Calculations on Sc2Ni2In (space group No. 127) with PBEsol yield a lattice constant a of 7.087 Å, a lattice constant c of 3.286 Å, a density of 6.482 g/cm³, a mean distance to the nearest neighbour of 2.605 Å and a shortest distance between two atoms of 2.471 Å. Experiment gives it a = 7.168, c = 3.332 Å (X-ray powder diffraction). With PBE, we obtain for Ag on the In site in Pt5InP (space group No. 123) (1 in 4) a lattice constant a of 3.975 Å, a lattice constant c of 7.117 Å, a mean distance from the doped site to its 12 nearest neighbours of 2.875 Å and a change in volume per atom of -0.450 %. With PBE, we obtain for Ti2Nb5 (space group No. 12) a lattice constant a of 18.99 Å, a lattice constant b of 4.628 Å, a lattice constant c of 2.854 Å, a density of 7.459 g/cm³, a mean distance to the nearest neighbour of 2.815 Å and a β of the conventional cell of 95.76 °. With PBEsol, we obtain for Si on the Ga site in fluorite-type PtGa2 (space group No. 225) (1 in 16) a lattice constant a of 5.919 Å, a mean distance from the doped site to its 4 nearest neighbours of 2.473 Å and a change in volume per atom of -0.538 %. Calculations on W2CSi (space group No. 187) with PBEsol yield a lattice constant a of 2.970 Å, a lattice constant c of 6.500 Å, a density of 13.64 g/cm³, a mean distance to the nearest neighbour of 2.288 Å and a shortest distance between two atoms of 2.209 Å. Calculations on Al substituting for Mg (site 2 of 3) in MgZnO2 (space group P3m1) (11.1% Al) with PBEsol yield a lattice constant a of 3.273 Å, a lattice constant c of 15.34 Å, a mean distance from the doped site to its 4 nearest neighbours of 1.799 Å and a change in volume per atom of 0.027 %. Calculations on Sn2SO3 (space group No. 166) with r2SCAN yield a lattice constant a of 6.727 Å and a lattice constant c of 15.20 Å. Calculations on P substituting for O (next to 1 W) in MoWO6 (space group P4mm) (under +1.5% of biaxial strain in the (001) plane, 4.17% P) with PBEsol yield a lattice constant a of 5.384 Å, a lattice constant c of 4.253 Å, a mean distance from the doped site to its nearest neighbour of 2.379 Å and a change in volume per atom of 8.547 %. Calculations on MgZn2Te3 (space group No. 156) with r2SCAN yield a lattice constant a of 4.394 Å and a lattice constant c of 10.84 Å. Calculations on P on the C site in Ti2CO2 (space group No. 119) (1 in 5) with PBE+D3(BJ) yield a lattice constant a of 3.302 Å, a lattice constant c of 11.49 Å, a mean distance from the doped site to its 4 nearest neighbours of 2.502 Å and a change in volume per atom of -0.199 %. With PBE+D3(BJ), we obtain for Bi substituting for Mo (site 2 of 2) in NbWMo2S8 (space group P3m1) (1 in 6) a lattice constant a of 3.251 Å, a lattice constant c of 23.91 Å, a mean distance from the doped site to its 6 nearest neighbours of 2.701 Å and a change in volume per atom of 3.652 %. Calculations on WP (space group P-6m2) with r2SCAN yield a lattice constant a of 3.236 Å and a lattice constant c of 3.193 Å. Calculations on Zr substituting for Ta in M'-YTaO4 (space group P2/c) (1 in 4) with PBE yield a lattice constant a of 5.184 Å, a lattice constant b of 5.495 Å, a lattice constant c of 5.351 Å, a mean distance from the doped site to its 6 nearest neighbours of 2.134 Å and a change in volume per atom of 0.316 %. Calculations on Mg substituting for Ge in SiGe (space group R-3m) (1 in 14) with r2SCAN yield a lattice constant a of 3.918 Å, a lattice constant c of 19.57 Å, a mean distance from the doped site to its 4 nearest neighbours of 2.550 Å and a change in volume per atom of 1.390 %. With PBE, we obtain for HfZr3O8 (space group No. 121) a lattice constant a of 5.114 Å and a lattice constant c of 10.55 Å. Calculations on Na on the Li site in LiAgIn2Te4 (space group No. 82) (1 in 4) with PBEsol yield a lattice constant a of 6.492 Å, a lattice constant c of 12.67 Å, a mean distance from the doped site to its 4 nearest neighbours of 2.938 Å and a change in volume per atom of 2.013 %. Calculations on BiSeI (bismuth selenoiodide) (space group No. 62) with PBE yield a lattice constant a of 8.807 Å, a lattice constant b of 4.252 Å, a lattice constant c of 12.06 Å, a density of 6.099 g/cm³, a mean distance to the nearest neighbour of 2.913 Å and a shortest distance between two atoms of 2.745 Å. Measurements on it find a = 8.707, b = 4.22, c = 10.584 Å (on the paper's own axes) and a density of 7.16 g/cm³ (298 K, X-ray). Calculations on In6P3As2Sb (space group P-4m2) with PBEsol yield a lattice constant a of 4.284 Å and a lattice constant c of 18.16 Å. With PBE, we obtain for GaAlPSb (space group No. 160) a lattice constant a of 4.133 Å, a lattice constant c of 20.39 Å, a density of 4.121 g/cm³, a mean distance to the nearest neighbour of 2.467 Å and a shortest distance between two atoms of 2.393 Å. With PBEsol, we obtain for NiFe (space group No. 166) a lattice constant a of 2.472 Å and a lattice constant c of 12.21 Å. Calculations on Zn on the Al site (site 2 of 3) in GaAlN2 (space group No. 156) (8.33% Zn) with r2SCAN yield a lattice constant a of 3.138 Å, a lattice constant c of 15.43 Å, a mean distance from the doped site to its 4 nearest neighbours of 2.022 Å and a change in volume per atom of 0.576 %. With PBE, we obtain for Rh on the Pt site (next to 6 Te) in PtSeTe (space group No. 164) (1 in 8) a lattice constant a of 3.939 Å, a lattice constant c of 10.47 Å, a mean distance from the doped site to its 6 nearest neighbours of 2.646 Å and a change in volume per atom of -0.503 %. Calculations on Si4GeC3 (space group No. 215) with PBEsol yield a lattice constant a of 4.655 Å. Calculations on Cu on the Hg site in Mg2HgSeTe2 (space group No. 119) (1 in 5) with PBEsol yield a lattice constant a of 4.419 Å, a lattice constant c of 18.73 Å, a mean distance from the doped site to its 4 nearest neighbours of 2.545 Å and a change in volume per atom of -2.213 %. Calculations on Pb substituting for Al in TaAlB4 (space group Pmmm) (1 in 4) with PBE yield a lattice constant a of 3.060 Å, a lattice constant b of 3.487 Å, a lattice constant c of 5.353 Å, a mean distance from the doped site to its 12 nearest neighbours of 2.605 Å and a change in volume per atom of 7.334 %. Calculations on Ge on the Al site (next to 9 Al and 3 Mo) in MoAl5 (space group No. 2) (1 in 30) with r2SCAN yield a lattice constant a of 4.902 Å, a lattice constant b of 4.902 Å, a lattice constant c of 9.190 Å, a mean distance from the doped site to its 12 nearest neighbours of 2.787 Å and a change in volume per atom of 0.095 %. With PBEsol, we obtain for TaRu2Al (space group No. 123) a lattice constant a of 3.088 Å, a lattice constant c of 6.044 Å, a density of 11.82 g/cm³, a mean distance to the nearest neighbour of 2.647 Å and a shortest distance between two atoms of 2.639 Å. With PBEsol, we obtain for Hf on the Y site in Y2Ge2O7 (yttrium pyrogermanate) (space group No. 12) (1 in 6) a lattice constant a of 6.994 Å, a lattice constant b of 8.932 Å, a lattice constant c of 4.933 Å, a mean distance from the doped site to its 6 nearest neighbours of 2.077 Å and a change in volume per atom of -2.093 %. Calculations on Na on the Li site in LiCaIrH6 (space group No. 216) (1 in 4) with PBE yield a lattice constant a of 7.078 Å, a mean distance from the doped site to its 12 nearest neighbours of 2.558 Å and a change in volume per atom of 2.140 %. With PBE, we obtain for As on the Si site (site 5 of 5) in Sn2GeSi5 (space group No. 160) (1 in 20) a lattice constant a of 4.122 Å, a lattice constant c of 40.20 Å, a mean distance from the doped site to its 4 nearest neighbours of 2.608 Å and a change in volume per atom of 1.036 %. With PBEsol, we obtain for α-alumina a lattice constant a of 4.775 Å, a lattice constant c of 13.01 Å, a density of 3.954 g/cm³, a mean distance to the nearest neighbour of 1.862 Å and a mean distance from Al to its 6 nearest neighbours of 1.918 Å. When it is measured, a = 4.76, c = 12.99 Å (corundum, room temperature or extrapolated to static limit) and the density is 3.98 g/cm³ (corundum). Calculations on zinc-blende ZnS with PBEsol yield a lattice constant a of 5.351 Å, a density of 4.225 g/cm³, a mean distance to the nearest neighbour of 2.317 Å and a shortest distance between two atoms of 2.317 Å. In experiments on it, a = 5.42 Å (β) and the density is 4.088 g/cm³ (sphalerite, at STP).